When Cs$_{2}$FeCdC$_{6}$N$_{6}$ in Fm$\bar{3}$m (P = 8 GPa) is calculated with r2SCAN meta-GGA, the average volume per atom is 17.3 Å3/atom. We ran r2SCAN meta-GGA on Nb$_{3}$Co$_{2}$In$_{3}$ in P$\bar{6}$2m and found that its average volume per atom is 17.3 Å3/atom. We ran r2SCAN meta-GGA on LiNbOsGe in F$\bar{4}$3m and found that its average volume per atom is 14.3 Å3/atom. We ran r2SCAN meta-GGA on Ga$_{3}$Al$_{2}$N$_{4}$Sb in R3m and found that its average volume per atom is 14.2 Å3/atom. When MgTlF3 in Pm-3m (at 4 GPa) is calculated with PET-OMat-S (machine-learned potential), the average volume per atom is 13.5 Å3/atom. We ran DFT-LDA on ZrGa2Ge in I4/mmm and found that its average volume per atom is 16.6 Å3/atom. When MnCoPtNi in Pmmm (ε$_{biax}$ = -0.75% in the (001) plane) is calculated with MACE-MPA-0 (machine-learned potential), the average volume per atom is 12.8 Å3/atom. We ran PET-MAD-S 1.6 (machine-learned potential) on ordered Sc$_{0.25}$In$_{0.375}$Ga$_{0.375}$N in P3m1 and found that its average volume per atom is 13.7 Å3/atom. When K2GeF6 in Fm-3m is calculated with DFT-LDA, the average volume per atom is 13.8 Å3/atom. As measured, K2GeF6 (P-3m1) has a volume of 14.13 Å³/atom (diffraction). We ran EAM (force field) on Ti$_{2}$TaW$_{5}$ in C2/m and found that its average volume per atom is 16.5 Å3/atom. We ran DFT (PBEsol) on InNiSn in F$\bar{4}$3m and found that its average volume per atom is 19.3 Å3/atom. We ran DFT (PBEsol) on ordered CaS$_{0.5}$Te$_{0.5}$ in R3m and found that its average volume per atom is 36.0 Å3/atom. When IrCuAl$_{3}$ in I4mm is calculated with MACE-MPA-0 (machine-learned potential), the average volume per atom is 14.3 Å3/atom. We ran PET-OMat-S (machine-learned potential) on NbMnFeSn in F-43m and found that its average volume per atom is 14.6 Å3/atom. When Br6Li2RbSb in #148 (-0.8% biaxial strain in the (0001) plane) is calculated with HSE06 hybrid DFT, the average volume per atom is 34.6 Å3/atom. When CdGa$_{4}$P$_{4}$Te in R3m is calculated with r2SCAN+D3(BJ)-ATM, the average volume per atom is 22.3 Å3/atom. When FrCsKLaI$_{6}$ in F$\bar{4}$3m is calculated with SG4, the average volume per atom is 53.5 Å3/atom. When Hf3Ru6InGa2 in Immm is calculated with r2SCAN meta-GGA, the average volume per atom is 15.6 Å3/atom. We ran MS-PBEl on ordered PdAl$_{0.75}$Ga$_{0.25}$ in Im$\bar{3}$m and found that its average volume per atom is 14.2 Å3/atom. When TlCl$_{2}$Br in Cm (P = 1.5 GPa) is calculated with SevenNet-l3i5+D3(BJ) (machine-learned potential), the average volume per atom is 27.5 Å3/atom. When ordered Hg$_{0.25}$Zn$_{0.75}$Se$_{0.25}$S$_{0.75}$ in Pmm2 is calculated with HSE06 hybrid DFT, the average volume per atom is 22.1 Å3/atom. When PbMgSnTe$_{3}$ in Imm2 is calculated with r2SCAN meta-GGA, the average volume per atom is 31.4 Å3/atom. We ran r2SCAN meta-GGA on Ti4ZnCoN2 in Amm2 and found that its average volume per atom is 12.0 Å3/atom. We ran SevenNet-0 (machine-learned potential) on LuSbS$_{4}$ in C2/c and found that its average volume per atom is 22.5 Å3/atom.